First-principles data

* Sc2Al3InN6 [P1]: PET-OMAD-S (machine-learned potential) arithmetic mean of the Voigt and Reuss shear moduli 65.25 GPa, E_VRH 172.9 GPa, Hill-averaged Poisson ratio 0.325, isotropic aggregate V_P 7.804 km/s, polycrystalline transverse sound velocity 3.977 km/s, Θ_D (elastic) 573.2 K
* Co5CuAl4 [P4/mmm, #123]: PBEsol mean atomic volume 11.2 Å^3/atom
* ReFe2Si3 [Cmmm, #65], same cell size and shape as MnFe2Si3: PBEsol magnetic moment 0.42 μB/atom
* vanadium(III) bromide, 2D slab, same cell size and shape as VCl3: r2SCAN average nearest-neighbor distance 2.508 Å, thickness t measured between outermost atomic centres 3.016 Å, mean distance between the bromine site and the 2 closest atoms 2.508 Å
* Cd3SnS3Te [Amm2], on the lattice of Pb3SnS3Te: PBEsol near-Fermi-level density of states (DOS, window half-width ≈ 0.2 eV) 0.092 states/eV per atom
* CV2 [P-3m1], -2% biaxial strain in the (11-20) plane: r2SCAN out-of-plane strain normal to (11-20) 1.152 %
* In2AlP2As [P3m1, #156]: PET-OMAD-S (machine-learned potential) mean atomic volume 24.5 Å^3/atom
* BaCu3O4 [Cmmm], +2.25% uniaxial strain along [001]: PBEsol (remark: doubtful) largest single-site spin moment (m_max) 0.173 Bohr magnetons, E(ε) − E(0) 1.017 meV atom⁻¹
* GeSc2S4 [Fmmm]: LDA near-Fermi-level density of states (DOS, window half-width ≈ 0.4 eV) 0.244 states/eV per atom
* FePtNi2 [P4/mmm, #123]: EAM (force field) arithmetic mean of the Voigt and Reuss shear moduli 57.09 GPa, E_VRH 155.8 GPa, C11 231.6 GPa, C12 175.9 GPa, C13 174.2 GPa, C33 216.5 GPa
* SrMg2Sb2O8 [P-3, #147]: r2SCAN E_f -2.19 eV per atom
* Rb2NaTa3Se9 [P-3m1, #164]: PBEsol mean atomic volume 25.7 Å^3/atom
* VNbO5 [P4/nmm, #129]: r2SCAN+D3(BJ) (remark: doubtful) electron effective mass 1.57 m₀
* NbMn8Co3 [P3m1, #156]: SevenNet-0 (machine-learned potential) bulk modulus K 156 GPa
* ZnPbO3 [R32, #155]: PBEsol near-Fermi-level density of states (DOS, window half-width ≈ 0.2 eV) 0.257 states/eV per atom, arithmetic mean of the Voigt and Reuss shear moduli 43.99 GPa, E_VRH 119.9 GPa, C11 237.8 GPa, C12 137.4 GPa, C13 98.38 GPa
* Ru8GaGe2 [Immm, #71]: r2SCAN density 11.06 g/cm³, average nearest-neighbor distance 2.463 Å, a 4.096 Å, unit cell dimension b 6.808 Å, c lattice constant 11.03 Å, mean first-shell distance at the Ru site 2.729 Å
* Ba2ZnN2 [I4/mmm]: optB88-vdW (remark: doubtful: it includes the strain energy of another functional's geometry) E_f -0.64 eV per atom
* gupeiite (triiron silicide), uniaxial strain ε = -2.4% along [001]: r2SCAN+SOC near-Fermi-level density of states (DOS, window half-width ≈ 0.2 eV) 0.702 states/eV per atom, largest single-site spin moment (m_max) 2.570 Bohr magnetons, largest absolute orbital contribution to an atom's magnetic moment 0.040 Bohr magnetons; vs lab value: unstrained Fe3Si (Fm-3m): ordered moment = 1.2 μB (for Fe)
* LaLuPBi [R3m, #160]: WC (remark: doubtful: it includes the strain energy of another functional's geometry) E_f -1.19 eV per atom
* MnCo3 [P4/mmm, #123]: PBEsol+DMFT computed energy gap 0.00 eV
* ScCo2Ga2 [I4/mmm]: PET-OMat-S (machine-learned potential) lowest ω_opt(Γ) (< 0 if imaginary) 81.27 cm-1
* Rb2PdH6 [Fm-3m]: PET-OMat-S+D3(BJ) (machine-learned potential) E_f -0.26 eV per atom
* IrCo2Ni8 [C2/m], -2% uniaxial strain along [010]: PBEsol longest Ni–X distance (X = first-shell neighbor) 2.580 Å, average lateral strain 0.776 %
* bismuth sulfochloride [Pnma, #62], same cell size and shape as BiSBr: r2SCAN+D3(BJ) directionally averaged hole effective mass (harmonic mean) 0.958 m₀